In experiments on PbS (rock salt, Fm-3m) at ambient pressure, the static permittivity is 170 (low-frequency). monoclinic PbS in P2₁/m, monoclinic (under 1.5 GPa pressure) was studied in GGA-PBEsol (remark: doubtful), where its low-frequency dielectric constant equals 34.0. Within r²SCAN, rhombohedral GaRbCs₂F₆ in R-3, rhombohedral (remark: doubtful) is found to have a low-frequency dielectric constant of 7.7. YSF in Pnma was studied in r²SCAN+D3(BJ), where its low-frequency dielectric constant equals 11.1. Within r²SCAN, monoclinic BiAgO₂ in C2/m, monoclinic is found to have a low-frequency dielectric constant of 21.0. Within GGA-PBEsol, orthorhombic Ba₄SeS₂Te in Pmmm, orthorhombic is found to have a low-frequency dielectric constant of 18.4. rhombohedral Nb₂Mg₃O₈ in R-3m, rhombohedral was studied in r²SCAN+D3(BJ), where its low-frequency dielectric constant equals 8.3. Within r²SCAN, orthorhombic GaMg₂PN₄ in Pmn2₁, orthorhombic ((001) biaxial strain, ε∥ = +1.6%, ε⊥ = 0) is found to have a low-frequency dielectric constant of 9.3. Within GGA-PBEsol, FrRbTiCl6 in F-43m is found to have a low-frequency dielectric constant of 8.2. Within r²SCAN, tetragonal AuCs₂H₅ in I4mm, tetragonal is found to have a low-frequency dielectric constant of 5.9. Within r²SCAN, monoclinic GaCuK₂F₆ in C2/m, monoclinic is found to have a low-frequency dielectric constant of 4.2. Within GGA-PBEsol, Na2Ga2TeSe3 in C2 is found to have a low-frequency dielectric constant of 10.0. Within GGA-PBEsol, rhombohedral FrICl₂ in R-3m, rhombohedral is found to have a low-frequency dielectric constant of 8.3. trigonal K₂FrH₃ in P-3m1, trigonal was studied in GGA-PBEsol, where its low-frequency dielectric constant equals 9.8. rock-salt RaS was studied in r²SCAN, where its low-frequency dielectric constant equals 13.2. Within r²SCAN, La3YS6 in P3m1 (-1.5% biaxial strain in the (11-20) plane, other dimensions held) is found to have a low-frequency dielectric constant of 17.6. As measured, Ba2LaNbO6 (C2/m) has a static permittivity of 45 (Hakki-Coleman resonator). Ba2LaNbO6 in C2/m was studied in GGA-PBEsol, where its low-frequency dielectric constant equals 49.5. tetragonal AlGaSc₂N₄ in P4/mmm, tetragonal was studied in GGA-PBEsol (remark: doubtful), where its low-frequency dielectric constant equals 83.7. Within GGA-PBEsol, orthorhombic Ca₂SbF in Pmmn, orthorhombic (remark: doubtful: two programs disagree under PBEsol) is found to have a low-frequency dielectric constant of 15.8. Within r²SCAN, orthorhombic Be₂CdS₂Se in Imm2, orthorhombic (+1.6% strain along the [100] axis, no transverse cell relaxation) is found to have a low-frequency dielectric constant of 9.0. rhombohedral LiSiNO in R3m, rhombohedral was studied in GGA-PBEsol, where its low-frequency dielectric constant equals 6.9. tetragonal Cs₂SeCl₄Br₂ in I4/mmm, tetragonal ((001) plane strained biaxially by -3%) was studied in r²SCAN, where its low-frequency dielectric constant equals 6.9. Within r²SCAN, YAgSe2 in C2/m is found to have a low-frequency dielectric constant of 13.5. Within r²SCAN, NaHS in I4/m (-2.4% biaxial strain in the (001) plane) is found to have a low-frequency dielectric constant of 8.9. Within r²SCAN, BeZn5S4Se2 in P3m1 is found to have a low-frequency dielectric constant of 8.6.